Calculated properties

MnFeSe2 in P-4m2, -1.2% isotropic strain within the (001) plane | rev-vdW-DF2 | strain component in the direction normal to (001): 0.990 %
cerium monoxide in Fm-3m, -0.5% isotropic strain within the (111) plane | PBE+SOC (remark: doubtful) | D(E) averaged from about 0.2 eV below to about 0.2 eV above E_F: 1.577 states/eV per atom
Rb3YV2O8 in P-3m1 | PBE+U | magnetization M: 0.00 μB/atom
InAlN2 in P3m1 | rSCAN | average volume per atom: 12.9 Å3/atom
ordered WSi1.5Ge0.5 in Amm2 | DFT (r2SCAN) | lattice parameter a: 4.585 Å | b-axis length: 4.585 Å | cell length c: 7.896 Å | ρ: 10.50 g/cm³ | average distance from each atom to its closest neighbor: 2.604 Å | shortest Si–neighbor distance in the first coordination shell: 2.576 Å
CdBi2Te4, free-standing 2D crystal | hybrid DFT (HSE06) | electron affinity (EA): 4.35 eV
ordered W0.25Mo0.75S1.75Te0.25 in P3m1, +1% isotropic strain within the (0001) plane | PBE+D3(BJ) | theoretical E_g^dir: 1.034 eV
monoclinic hafnium oxide in P21/c, at 9 gigapascals | HSE06@PBE | theoretical E_g: 6.27 eV; vs expt.: HfO2 (P21/c) at ambient pressure: band gap = 5.9 eV
NiSi2 in Fm-3m | DFT (PBE) | C44: 69.46 GPa
face-centered cubic platinum | DFT (PBE) | ρ: 20.81 g/cm³ | average distance from each atom to its closest neighbor: 2.803 Å | lattice parameter a: 3.964 Å | minimum Pt–neighbor distance d_min: 2.803 Å; vs expt.: density = 21.4 g/cm³ (fcc, 293 K), a = 3.9 Å (fcc, 298 K)
Li2PbSiSe4 in Pmm2, at 2 gigapascals | DFT (PBEsol) | D(E) averaged from about 0.2 eV below to about 0.2 eV above E_F: 0.261 states/eV per atom
ordered Cs0.5Rb0.5SnI3 in P4/mmm | PET-OMat-S+D3(BJ) (machine-learned potential) | average volume per atom: 47.4 Å3/atom
TaV2N3 in P-3m1 | DFT (PBE) | theoretical E_g: 0.00 eV
Zn3SSeTe in P3m1 | PW91 | C13: 33.75 GPa | C33: 102.3 GPa | C44: 18.76 GPa | Poisson's ratio from the Hill-averaged bulk and shear moduli: 0.318 | polycrystalline longitudinal elastic wave velocity v_l: 4.204 km/s | aggregate shear-wave velocity V_S: 2.171 km/s
LiNbV2O8 in Pmmn | PBE+U | E_form: -2.53 eV/atom
B2 cesium bromide | DFT (r2SCAN) | T_m: 731.1 K; vs expt.: melting point = 636 °C (approximate)